Simulation summary

Task: estimate the PET-MAD-S 1.6+D3(BJ) (machine-learned potential) result for BaSnO3 [Imma] (remark: doubtful).
Answer: atomic volume 14.0 Å3/atom
Experimentally, BaSnO3 (Pm-3m) has a volume of 13.87 Å³/atom (diffraction).

Task: estimate the DFT (PBE) result for Li2NiCo3O8 [R3m] (at 1.5 GPa).
Answer: lattice constant a 5.654 Å, lattice constant c 14.03 Å, volumetric mass density 4.840 g/cc, mean NN distance 1.872 Å, shortest bond length from Li to its first coordination sphere 1.904 Å and distance from Li to its farthest first-shell neighbor 2.023 Å

Q: What does DFT (PBE) give for Mg2CdZn3O6 [P3m1] (+1% biaxial strain in the (0001) plane)?
A: The lattice constant a is 3.374 Å, the lattice constant c is 16.02 Å, the volumetric mass density is 4.764 g/cc, the mean NN distance is 2.015 Å, the shortest bond length from Cd to its first coordination sphere is 2.166 Å and the distance from Cd to its farthest first-shell neighbor is 2.267 Å.

Task: estimate the r2SCANh result for ScAl$_{3}$N$_{4}$ [Cc] (remark: doubtful: it includes the strain energy of another functional's geometry).
Answer: relative energy vs. the Cm ordering with 42% heteroatomic pairs -10.97 meV per atom

Task: estimate the PET-OMat-S (machine-learned potential) result for GaAl$_{2}$BN$_{4}$ [Cm].
Answer: atomic volume 9.7 Å3/atom

Q: What does DFT (PBEsol) give for RuIr$_{2}$NbO$_{8}$ [Cmm2] (+1% equibiaxial strain in (001))?
A: The density of states within about 0.4 eV of the Fermi energy is 0.446 states/eV per atom, the E(ε) − E(0) is 2.020 meV per atom and the mean in-plane stress σ$_{∥}$ (positive = tensile) is 3.202 GPa.

Task: estimate the PET-OMat-S (machine-learned potential) result for Na$_{3}$PO$_{4}$ (trisodium phosphate) [I$\bar{4}$2m] (in the Na$_{3}$VO$_{4}$ lattice).
Answer: lowest ω$_{opt}$(Γ) (< 0 if imaginary) 142.8 cm-1

Task: estimate the AM05 result for face-centered cubic cobalt.
Answer: density of states within about 0.2 eV of the Fermi energy 1.146 states/eV per atom, ⟨v$_{F}$⟩ 3.731 10⁵ m/s, spin polarization near the Fermi level -73.49 % and max. atomic spin moment m$_{s}$ 1.578 μ_B
In the lab, Co (cubic close-packed (fcc), nanocrystalline, Fm-3m) shows an ordered moment of 1.8 μB (film, 21.6 nm, for Co, 300 K, SQUID magnetometry).

Task: estimate the rVV10 result for SnZn$_{3}$Te$_{4}$ [P4/mmm] (remark: doubtful).
Answer: density of states within about 0.2 eV of the Fermi energy 0.349 states/eV per atom

Q: What does PET-MAD-S 1.6 (machine-learned potential) give for Li$_{4}$AsF [R$\bar{3}$m]?
A: The lowest ω$_{opt}$(Γ) (< 0 if imaginary) is -219.6 cm-1.

Task: estimate the PBE+U result for AgFeZn$_{2}$F$_{7}$ [Imma].
Answer: total magnetic moment per atom 0.00 Bohr magnetons per atom

Task: estimate the SevenNet-0 (machine-learned potential) result for BaCaF$_{4}$ [R$\bar{3}$m].
Answer: atomic volume 17.4 Å3/atom

Task: estimate the DFT (PBEsol) result for rhombohedral lanthanum manganite (non-spin-polarized).
Answer: atomic volume 10.9 Å3/atom
Measurements on LaMnO3 (R-3c) find a volume of 11.60 Å³/atom (diffraction).

Q: What does PET-MAD-S 1.6 (machine-learned potential) give for Sc$_{4}$Ga$_{3}$AlN$_{8}$ [P$\bar{4}$]?
A: The atomic volume is 12.7 Å3/atom.

Task: estimate the PBE+D3 result for double perovskite strontium copper tellurate.
Answer: total magnetic moment per atom 0.10 Bohr magnetons per atom

Q: What does DFT (r2SCAN) give for GaAl2As2Bi [P3m1] (on the lattice of GaAl2As2Sb)?
A: The bulk elastic modulus is 69 GPa.

Q: What does DFT (PBE) give for Sc2AlIn3N6 [P1] (+1.5% biaxial strain in the (010) plane)?
A: The distance from In to its farthest first-shell neighbor is 2.236 Å and the strain component in the direction normal to (010) is -1.391 %.

Q: What does DFT (r2SCAN) give for Zr$_{8}$Mo$_{4}$CN$_{3}$ [P$\bar{3}$m1] (under an applied pressure of 8 GPa)?
A: The calculated energy band gap is 0.00 eV.

Q: What does DFT (PBE) give for Ag$_{2}$InSn [Cmmm] (+1% equibiaxial strain in (010))?
A: The atomic volume is 21.8 Å3/atom.

Task: estimate the DFT (r2SCAN) result for D022-TiGa3 [I4/mmm] (-3% uniaxial strain along [110]).
Answer: atomic volume 15.1 Å3/atom
In the lab, unstrained TiGa3 (I4/mmm) shows a volume of 15.75 Å³/atom (diffraction).

Task: estimate the MACE-MPA-0 (machine-learned potential) result for MgZn$_{2}$O$_{3}$ [P3m1].
Answer: atomic volume 12.3 Å3/atom

Task: estimate the HSE03 result for CdZn$_{2}$Ga$_{2}$O$_{6}$ [R3m].
Answer: calculated energy band gap 1.55 eV

Q: What does DFT (LDA) give for antiperovskite lithium oxychloride (+0.75% equibiaxial strain in (111))?
A: The calculated energy band gap is 4.63 eV.

Task: estimate the DFT (PBEsol) result for RuCoNi [I4mm] (remark: doubtful).
Answer: lattice constant c 10.47 Å